Computed values

| compound | space group | observed | functional | remark | result |
|---|---|---|---|---|---|
| cubic Zr₃N₄ | - | band gap 1.6 eV (cubic (c-Zr3N4)) | r²SCAN-L | - | calculated minimum direct band gap 0.90 eV |
| alpha-quartz-type GaAsO₄ | - | volume 13.61 Å³/atom (173 K, diffraction) | BLYP | - | V/N 15.3 Å³ per atom |
| C15 HoRh₂ | - | a = 7.426 Å (C15 Cu2Mg type) | OFR2 | - | unit cell dimension a 7.426 Å |
| TaPt₃ | P2₁/m, no. 11 | volume 15.35 Å³/atom (diffraction) | r²SCAN+D3 | - | V/N 15.4 Å³ per atom |
| BaMn₂P₂ | I4/mmm, no. 139 | - | vdW-DF2 | - | calculated minimum direct band gap 0.18 eV |
| reedmergnerite (NaSi₃BO₈) | - | - | r2SCAN meta-GGA | - | cohesive energy per atom 6.22 eV/atom |
| triclinic CuWO₄ | - | - | rVV10 | in its own antiferromagnetic order | net spin moment 0.00 μB/atom |
| Ba3V4O13 | C2/c | - | PBE+D3 | of the electrons alone, at long wavelengths | index of refraction (n) 1.87; birefringence Δn 0.0575 |